Calculations on W3GeSi5 (space group Fmm2) (at 16 GPa) with r²SCAN yield a calculated bandgap energy of 0.00 eV. With r²SCAN+D3(BJ), we obtain for Sc$_2$TaVO$_8$ (space group I$\bar{4}$) a calculated bandgap energy of 2.81 eV. With GGA-PBEsol, we obtain for ScHfRu2 (space group P4/mmm) a calculated bandgap energy of 0.00 eV. With GGA-PBE, we obtain for wurtzite ZnTe a calculated bandgap energy of 1.10 eV. Experiment gives ZnTe (P63mc) a band gap of 2.3 eV (nanostructure, micro-photoluminescence of single nanowires at room temperature).